Within GGA-PBEsol, Ti$_5$Ir$_3$ (space group No. 123) is found to have a formation energy of -0.7 eV per atom.
orthorhombic indium(II) sulfide was studied in GGA-PBEsol, where its isotropic shear modulus μ (Hill approximation) equals 20.04 GPa, its VRH Young's modulus equals 50.09 GPa, its Hill-averaged Poisson ratio equals 0.250, its polycrystalline longitudinal elastic wave velocity v$_l$ equals 3.372 km s⁻¹ and its polycrystalline shear wave velocity equals 1.947 km s⁻¹.
Within HISS+SOC, IrGe2 (space group P6/mmm) is found to have an average volume per atom of 16 Å³ per atom.
Within HISS, CaMgAu$_2$ (space group No. 123) (shear strain of +1.2% between the [100] and [001] directions) (remark: without LO-TO splitting) is found to have a highest optical phonon frequency at Γ of 232 cm⁻¹.
As measured, unstrained Nb3Rh (Pm-3n) has a volume of 16.73 Å³/atom (diffraction). Within GGA-PBEsol, Cr3Si-type Nb$_3$Rh (under uniaxial strain of +0.5% in the [110] direction) is found to have an average volume per atom of 17 Å³ per atom.
CaCdBi$_2$S$_4$Br$_2$ (space group No. 12) was studied in MS-B86bl, where its formation energy equals -0.8 eV per atom.
Within SevenNet-l3i5 (machine-learned potential), Nb4B2SnSb (space group P-6m2) is found to have a min. optical phonon freq. at Γ (imag. as negative) of 54.76 cm⁻¹.
Ca$_2$Pd$_4$SiGeAs$_2$ (space group No. 38) was studied in SevenNet-0 (machine-learned potential), where its formation energy equals -0.8 eV per atom.
Within HSE, CuCoP (space group No. 216) is found to have a min. optical phonon freq. at Γ (imag. as negative) of 218.5 cm⁻¹.
Within revM06, InAl$_2$P$_3$ (space group No. 156) (+1% biaxial strain parallel to (0001), zero out-of-plane strain) is found to have a calculated lowest direct bandgap of 4.017 eV.
NaAgPtF$_6$ (space group No. 149) was studied in r²SCAN (remark: without LO-TO splitting), where its highest optical phonon frequency at Γ equals 569 cm⁻¹.
Measurements on unstrained NbN (P63/mmc) find a volume of 10.55 Å³/atom (diffraction). anti-NiAs-type niobium(III) nitride ((11-20) plane strained biaxially by +1%) was studied in mBEEF, where its average volume per atom equals 11 Å³ per atom.
FeGa (space group No. 221) was studied in GGA-PBEsol, where its B$_0$ equals 201 GPa.
Within HISS, M-type lutetium orthotantalate (under uniaxial strain of -0.5% in the [001] direction) is found to have a calculated band gap of 6.6 eV.
CuIn$_3$As$_2$Se$_2$ (space group No. 115) was studied in r²SCAN (remark: without LO-TO splitting), where its highest optical phonon frequency at Γ equals 227 cm⁻¹.
Within r²SCAN, In$_3$AlP$_3$As (space group No. 38) is found to have a min. optical phonon freq. at Γ (imag. as negative) of 54.03 cm⁻¹.
Sc2Te (space group I4/mmm) was studied in PET-OMAD-S (machine-learned potential), where its min. optical phonon freq. at Γ (imag. as negative) equals 78.20 cm⁻¹.
MgLa$_2$Y (space group No. 119) was studied in HISS, where its average volume per atom equals 34 Å³ per atom.
Within r2SCAN+rVV10, ilmenite-type ZnMnO$_3$ is found to have a max. atomic spin moment m$_s$ of 2.644 μB.
Within HSEsol, K$_2$AuBr$_3$Cl (space group No. 38) (remark: doubtful: a missing or small moment may come from starting with too little spin, or none) is found to have a D(E) averaged from about 0.4 eV below to about 0.4 eV above E$_F$ of 0.279 states/eV per atom.
Lu2S3 (space group Fddd) was studied in PET-OMat-S (machine-learned potential), where its average volume per atom equals 24 Å³ per atom.
NbW$_4$Mo (space group No. 12) (under uniaxial strain of +1.5% in the [010] direction) was studied in GGA-PBEsol (remark: without LO-TO splitting), where its highest optical phonon frequency at Γ equals 270 cm⁻¹.
WMoSi$_2$C$_4$ (space group No. 156) (under uniaxial strain of -1% in the [0001] direction) was studied in SCAN, where its D(E) averaged from about 0.2 eV below to about 0.2 eV above E$_F$ equals 0.370 states/eV per atom.
GeSi$_2$ (space group No. 141) ((001) plane strained biaxially by +1.6%) was studied in r²SCAN, where its out-of-plane strain ε$_⊥$ for the (001) orientation equals -1.131 %.
Within LDA, ZnPbF$_6$ (space group No. 148) (remark: doubtful: it includes the strain energy of another functional's geometry) is found to have a formation energy of -2.3 eV per atom.
Within HSE, Ra$_3$SrSe$_4$ (space group No. 65) is found to have a calculated lowest direct bandgap of 3.012 eV.
PdIn6 (space group P4/mmm) was studied in r²SCAN, where its average volume per atom equals 24 Å³ per atom.
RbLiTeCl6 (space group P312) was studied in HISS, where its min. optical phonon freq. at Γ (imag. as negative) equals 43.00 cm⁻¹.
Within LDA (VWN), RhPt2Ge2 (space group P-3m1) is found to have a calculated band gap of 0.0 eV.
Within HSE, HfTaGe$_4$ (space group No. 12) is found to have an average volume per atom of 17 Å³ per atom.
YAgZnAl$_2$ (space group No. 107) was studied in MACE-MPA-0 (machine-learned potential), where its average volume per atom equals 20 Å³ per atom.
Within PET-OMat-S (machine-learned potential), gadolinium disilicate (Gd$_2$Si$_2$O$_7$) (space group No. 12) (under an applied pressure of 20 GPa) is found to have a min. optical phonon freq. at Γ (imag. as negative) of 49.13 cm⁻¹.